DFT results

[hybrid DFT (HSE06)] wurtzite BeTe: theoretical minimum direct energy gap = 3.537 eV; vs observed: BeTe (F-43m): smallest direct gap = 4.1 eV (298 K)
[hybrid DFT (HSE06)] tetragonal BaO2 [I4/mmm], +0.75% uniaxial strain along [110]: theoretical minimum direct energy gap = 3.776 eV, E_strained − E_unstrained = 0.212 meV atom⁻¹, uniaxial stress (tension positive) = 0.860 GPa
[TASK] Ge1 S2 [I-42d], (001) plane strained biaxially by +1.5%: theoretical minimum direct energy gap = 3.683 eV
[MGGAC] CaTiV2O8 [I-4m2], on the lattice of CaZrV2O8: theoretical minimum direct energy gap = 2.054 eV
[N12-SX] Al2 O3 [R3m], (0001) plane strained biaxially by +3%: theoretical minimum direct energy gap = 5.993 eV; vs observed: unstrained Al2 O3 (α (corundum), R-3c): band gap = 9.0 eV (approximate value)
[GW (G0W0 from r2SCAN)] KBrI2 [P63/mmc]: theoretical minimum direct energy gap = 4.041 eV
[hybrid DFT (HSE06)] MgTe [F-43m], +1.6% biaxial strain in the (001) plane, other dimensions held: theoretical minimum direct energy gap = 3.080 eV; vs observed: unstrained MgTe (F-43m): band gap = 3.5 eV (quoted in the Experimental column of Table 1)
[hybrid DFT (HSE06)] Pt3 Si1 Sn2 Ti3 [P3m1]: theoretical minimum direct energy gap = 1.818 eV